When MgMnPd2 [P4/mmm] is calculated with DFT-r2SCAN, the magnetic moment is 0.00 μB per atom.
We ran DFT-HSE06 on MgV2O4 [P-1] and found that its sizes of the largest moments within atomic spheres (V) is 1.47 μB. In the lab, MgV2O4 (tetragonally distorted spinel, I-4m2) shows an ordered moment of 0.47 μB (for V, neutron diffraction).